When BrMoS in F-43m, cubic is calculated with HSE06, the computed VBM–CBM gap is 1.79 eV.
We ran HSE06 on Li2N2Th in P-3m1, trigonal and found that its computed VBM–CBM gap is 3.27 eV.
When orthorhombic Ag2SO4 in Fddd is calculated with r2SCAN+D4, the computed VBM–CBM gap is 1.70 eV. Experimentally, it has a band gap of 3.86 eV (orthorhombic, powder, 300 K, UV-vis-NIR diffuse reflectance).
When perovskite caesium calcium fluoride is calculated with HSE06, the computed VBM–CBM gap is 9.35 eV.
When wurtzite GaN in P63mc is calculated with HSE06, the computed VBM–CBM gap is 3.21 eV. Experimentally, it has a band gap of 3.39 eV (300 K).
When BeB2O4 in R-3 is calculated with HSE06, the computed VBM–CBM gap is 9.61 eV.
When rock-salt thallous bromide in Fm-3m, cubic is calculated with HSE06, the computed VBM–CBM gap is 2.87 eV. When TlBr (CsCl type, Pm-3m) is measured, the band gap is 2.68 eV (indirect).
We ran r2SCAN on O4Rb4Ti in C2/c, monoclinic and found that its computed VBM–CBM gap is 3.41 eV.
When ScGaN2 in R3m is calculated with HSE06+D3, the computed VBM–CBM gap is 3.41 eV.
When BiCuO2 in P2_1/m, monoclinic is calculated with HSE06, the computed VBM–CBM gap is 1.83 eV.
We ran r2SCAN on B2Be2CLu in I4/mmm, tetragonal and found that its computed VBM–CBM gap is 0.00 eV.
When rhombohedral potassium iodate in R3m, rhombohedral is calculated with evGW0, the computed VBM–CBM gap is 4.98 eV. In experiments on KIO3 (P1), the optical gap is 4.02 eV (single crystal, 298 K, optical absorption edge).
When HfNiPb in F-43m is calculated with HSE06, the computed VBM–CBM gap is 0.29 eV.
When Ca5Pd2Bi in I4/mcm is calculated with LDA, the computed VBM–CBM gap is 0.00 eV.
When KO2Sc in R-3m, rhombohedral is calculated with GW (G0W0@r2SCAN), the computed VBM–CBM gap is 6.31 eV.
We ran HSE06 on diamond-cubic germanium and found that its computed VBM–CBM gap is 0.81 eV.
We ran r2SCAN+rVV10 on NaNi4Th4 in Pmmn, orthorhombic (no spin) and found that its computed VBM–CBM gap is 0.00 eV.
When delafossite CuNdO2 is calculated with HSE06 (remark: 4f levels left out), the computed VBM–CBM gap is 3.83 eV. As measured, it has an optical gap of 3.14 eV (powder).
When LiAlGeSe4 in I222 is calculated with DD-RSH-CAM with spin-orbit coupling, the computed VBM–CBM gap is 3.07 eV.
We ran HSE06 on Be9H4O7 in I-4m2, tetragonal and found that its computed VBM–CBM gap is 6.99 eV.
We ran HSE06 on Rb2AgSbCl6 in P21/c and found that its computed VBM–CBM gap is 2.50 eV.
When FNO4Th3 in Imm2, orthorhombic is calculated with HSE06, the computed VBM–CBM gap is 4.77 eV.
We ran HSE06 on AlGeHSr in R-3m, rhombohedral and found that its computed VBM–CBM gap is 0.54 eV.
We ran r2SCAN on Ca2Sb2Sr in Pnma, orthorhombic and found that its computed VBM–CBM gap is 1.11 eV.
We ran HSE06 on CaHgO2 in R-3m, rhombohedral and found that its computed VBM–CBM gap is 3.81 eV.
When HfO3Rb2 in Pnma, orthorhombic is calculated with HSE06, the computed VBM–CBM gap is 4.98 eV.
When PbSe2Tl2 in P-3m1, trigonal is calculated with HSE06+D3, the computed VBM–CBM gap is 0.00 eV.
We ran r2SCAN+rVV10 on LaPt in Pmma, orthorhombic and found that its computed VBM–CBM gap is 0.00 eV. Experimentally, LaPt (Cmcm) has a band gap of 0 eV (a metal, no gap).
We ran optB86b-vdW on I2La2Ru in R-3m, rhombohedral and found that its computed VBM–CBM gap is 0.28 eV.
We ran HSE06 on AgLaTe2 in P-42_1m, tetragonal and found that its computed VBM–CBM gap is 1.64 eV.
When inverse perovskite LiSrH3 in Pm-3m is calculated with HSE06, the computed VBM–CBM gap is 2.77 eV.
We ran r2SCAN+rVV10 on ThCu2Sn2 in I4/mmm (no spin) and found that its computed VBM–CBM gap is 0.00 eV.